{"compound": "AgHg2GaO4", "space_group": "I-42m", "method": "vdW-DF-cx", "remark": "doubtful: it relaxed to a cell whose proportions differ from the given one's by over 8%", "volume per atom [Å^3/atom]": 15.3}
{"compound": "Al5P2As2Bi", "space_group": "R3m", "method": "rVV10", "volume per atom [Å^3/atom]": 24.4}
{"compound": "TaPt2", "space_group": "Cmcm", "system": "uniaxially strained by +1.5% along [100]", "experiment": "unstrained TaPt2 (Cmcm): volume = 15.90 Å³/atom (diffraction)", "method": "optB88-vdW", "volume per atom [Å^3/atom]": 16.5}
{"compound": "Hf2TiZrN4", "space_group": "P2/m", "method": "DFT-r2SCAN", "volume per atom [Å^3/atom]": 11.3}
{"compound": "BaAgGaSn2", "space_group": "I4mm", "method": "r2SCAN+SOC", "volume per atom [Å^3/atom]": 26.6}
{"compound": "Zr6Si2Al", "space_group": "P-62m", "method": "DFT (LDA)", "volume per atom [Å^3/atom]": 19.2}
{"compound": "TiW5Al2C4", "space_group": "P3m1", "method": "DFT-PBEsol", "volume per atom [Å^3/atom]": 12.3}
{"compound": "WB (tungsten monoboride)", "space_group": "P2_1/m", "experiment": "WB (I41/amd): volume = 10.27 Å³/atom (diffraction)", "method": "r2SCAN+rVV10", "volume per atom [Å^3/atom]": 10.3}
{"compound": "SrH2CdO2Cl2", "space_group": "P3m1", "method": "DFT-HSE06", "volume per atom [Å^3/atom]": 16.9}
{"compound": "BaPdP", "space_group": "P63/mmc", "method": "vdW-DF3-opt2", "volume per atom [Å^3/atom]": 24.2}
{"compound": "Cu4SnBi", "space_group": "F-43m", "method": "r2SCAN-L", "volume per atom [Å^3/atom]": 16.6}
{"compound": "LiHf2N3", "space_group": "P-3m1", "method": "DFT-r2SCAN", "volume per atom [Å^3/atom]": 11.4}